First-principles data

Experimentally, NbO2 (I41/a) has a shear modulus of 97.19 GPa (tetragonal, 296 K, Hill average from single-crystal constants, ultrasonic pulse), a Poisson's ratio of 0.319 (tetragonal, 296 K, Hill average from single-crystal constants, ultrasonic pulse), a C11 of 433 GPa (low-temperature phase (distorted rutile), at low temperature), a C12 of 93 GPa (single crystal, 293 K) and a C13 of 171 GPa (low-temperature phase (distorted rutile), single crystal, low temperature).
Q: What does r2SCAN0 give for α-niobium dioxide?
A: The isotropic shear modulus is 107 GPa, the isotropic Young's modulus is 282 GPa, the isotropic Poisson's ratio is 0.317, the elastic constant C11 is 474 GPa, the elastic constant C12 is 101 GPa and the elastic constant C13 is 183 GPa.

As measured, RbAuCl4 (C2/c) has an optical gap of 2.37 eV (layered ABX4 type, monoclinic, powder absorption spectroscopy).
Q: What does LAK give for monoclinic rubidium tetrachloroaurate (C2/c) (geometry: r2SCAN-rVV10)?
A: The calculated band gap is 2.2 eV.

Experiment gives ScRh3 (Pm-3m) a = 3.903 Å (polycrystal).
Task: estimate the r2SCAN+D4 result for ScRh3 (Pm-3m).
Answer: lattice constant a 3.883 Å

Q: What does PBE give for orthorhombic cesium tetrachlorocuprate (Pnma)?
A: The formation energy is -1.4 eV per atom.

Q: What does SCAN give for rock-salt calcium telluride?
A: The elastic constant C33 is 90.2 GPa, the elastic constant C44 is 20.8 GPa and the elastic constant C66 is 20.8 GPa.

Task: estimate the HSE06+D3 result for CdI2-type vanadium(II) chloride (remark: in its own antiferromagnetic order).
Answer: net magnetic moment 0.0 μB per atom

Task: estimate the BLYP result for ulexite (NaCaB<sub>5</sub>O<sub>6</sub>(OH)<sub>6</sub>·5H<sub>2</sub>O).
Answer: lattice constant a 6.812 Å, lattice constant b 9.009 Å, lattice constant c 13.159 Å, cell angle α 105.06 degrees, cell angle β 90.12 degrees and cell angle γ 109.84 degrees

Q: What does SCAN give for orthorhombic Pb<sub>3</sub>(B<sub>3</sub>O<sub>7</sub>)(NO<sub>3</sub>) (Pnma)?
A: The formation energy is -1.7 eV per atom.